{"compound": "RbFeMo₂O₈", "space_group": "P-3, trigonal", "system": "(10-10) surface plane, 4.9 Å film", "method": "AM05", "remark": "not the ground state", "ionization potential [eV]": 6.0}
{"compound": "YGa₃Al₂", "space_group": "P-3m1, trigonal", "system": "(10-10) surface plane, 11.7 Å film", "method": "PBEsol", "work function φ [eV]": 4.3}
{"compound": "ZrCu₇Al₅", "space_group": "Cm, monoclinic", "system": "neutral copper-site vacancy (V_{Cu}) (site 2 of 3), 26-atom cell", "method": "r2SCAN", "D(E) averaged from about 0.4 eV below to about 0.4 eV above EF [states/eV per atom]": 0.320}
{"compound": "HfPt₄Se₉Te", "space_group": "P3m1, trigonal", "system": "neutral selenium-site vacancy (V_{Se}) (site 6 of 9), 45-atom cell", "method": "r2SCAN+D3(BJ)-ATM", "D(E) averaged from about 0.4 eV below to about 0.4 eV above EF [states/eV per atom]": 0.237}
{"compound": "Co₂Sn₃", "space_group": "P6₃/mmc, hexagonal", "method": "PBEsol", "elastic modulus C33 [GPa]": 167.7, "elastic modulus C44 [GPa]": 85.76, "νH": 0.305, "polycrystalline longitudinal sound velocity [km s⁻¹]": 4.666, "transverse acoustic velocity vT in polycrystalline form [km s⁻¹]": 2.470, "elastic Debye temperature θD [K]": 313.5}
{"compound": "Pb₈Mg₂TeS₅Se₄", "space_group": "Amm2, orthorhombic", "method": "PET-OMat-S (machine-learned potential)", "largest normal-mode wavenumber at the simulation cell's Brillouin-zone center [cm-1]": 265.4}
{"compound": "InGaAl₂Sb₄", "space_group": "P-42m, tetragonal", "system": "tin replacing indium (Sn_{In}), 1 in 6", "method": "SevenNet-0 (machine-learned potential)", "substitution energy [eV]": 0.1}
{"compound": "TlAsSe₃", "space_group": "P2₁, monoclinic", "method": "PET-MAD-S 1.6 (machine-learned potential)", "GH [GPa]": 5.30, "Young's modulus (Voigt–Reuss–Hill average) [GPa]": 14.26, "νH": 0.344, "polycrystalline longitudinal sound velocity [km s⁻¹]": 1.987, "transverse acoustic velocity vT in polycrystalline form [km s⁻¹]": 0.968, "elastic Debye temperature θD [K]": 103.9}
{"compound": "trirutile-type MgTa₂O₆", "method": "HISS", "calculated widest gap in the density of states around EF [eV]": 5.236, "calculated HOMO-LUMO gap [eV]": 5.236, "experiment": "optical gap = 4.28 eV (at an unstated temperature, from the absorption edge in transmission, on a single crystal)"}
{"compound": "PdCu₂", "space_group": "I4/mmm, tetragonal", "system": "(001) surface plane, 13.4 Å film", "method": "HSE06", "D(E) averaged from about 0.2 eV below to about 0.2 eV above EF [states/eV per atom]": 0.208}
{"compound": "RbMgSb", "space_group": "P4/nmm, tetragonal", "system": "(100) surface plane, 7.3 Å film", "method": "TM", "ionization potential [eV]": 3.5}
{"compound": "BaPt2Sb2", "space_group": "C2/m", "system": "neutral Sb vacancy (4-fold site), 40-atom cell, from the pure elements", "method": "r2SCAN", "remark": "doubtful", "E_form [eV]": 1.2}
{"compound": "PdAu₄Ag₄", "space_group": "I4/mmm, tetragonal", "system": "(001) surface plane, 8.0 Å film", "method": "r2SCAN+D3(BJ)", "work function φ [eV]": 4.6}
{"compound": "RhPdZnAl", "space_group": "P4mm", "method": "PBEsol", "V/N [Å^3/atom]": 13}
{"compound": "pyroxene CaZnGe₂O₆", "system": "(001) surface plane, 10.5 Å film", "method": "EV93", "electron affinity (EA) [eV]": 2.9}
{"compound": "AgBC4N4", "space_group": "P-43m", "system": "Ga substituting for N, 1 in 16", "method": "MS1", "net spin magnetic moment per cell [μ_B]": 2, "maximum atom-resolved spin moment [μ_B]": 0.795}
{"compound": "Ti₂Cl₃I₃", "space_group": "P-62m, hexagonal", "system": "tellurium replacing iodine (Te_{I}), 1 in 9", "method": "SCAN+rVV10", "calculated widest gap in the density of states around EF [eV]": 0.406, "calculated HOMO-LUMO gap [eV]": 0.000}
{"compound": "TaPtCuZn", "space_group": "F-43m, cubic", "system": "(110) surface plane, 4.3 Å film", "method": "r2SCAN+D3(BJ)-ATM+SOC", "work function φ [eV]": 4.7}
{"compound": "TiPtO₄", "space_group": "I4₁md, tetragonal", "system": "(100) surface plane, 9.7 Å film", "method": "r2SCAN+D3(BJ)", "calculated energy gap [eV]": 0.0}
{"compound": "MgSnFeF₆", "space_group": "C2, monoclinic", "system": "(100) surface plane, 10.5 Å film", "method": "HSE12s", "calculated energy gap [eV]": 4.4}
{"compound": "Ag₂Cu₃NiSn₂", "space_group": "Pm, monoclinic", "system": "neutral copper antisite on the silver site (Cu_{Ag}) (next to 2 Ag, 6 Cu and 4 Sn), 32-atom cell", "method": "PBEsol", "D(E) averaged from about 0.4 eV below to about 0.4 eV above EF [states/eV per atom]": 0.366}
{"compound": "CrFeCo₂", "space_group": "I-4m2, tetragonal", "system": "(100) surface plane, 3.5 Å film", "method": "PBEsol", "D(E) averaged from about 0.2 eV below to about 0.2 eV above EF [states/eV per atom]": 1.427, "spin polarization ratio near the Fermi energy [%]": 1.42, "maximum atom-resolved spin moment [μ_B]": 3.274}
{"compound": "LaSc₂Al₃", "space_group": "P4/mmm, tetragonal", "system": "(110) surface plane, 4.9 Å film", "method": "r2SCAN", "mean nearest-neighbour (NN) spacing [Å]": 2.966, "z_max − z_min of the slab's atomic positions [Å]": 3.277, "minimum atomic pair distance r_min [Å]": 2.880}
{"compound": "Au₃Cu", "space_group": "R-3m, rhombohedral", "system": "(11-20) surface plane, 5.7 Å film", "method": "PBEsol", "work function φ [eV]": 4.9}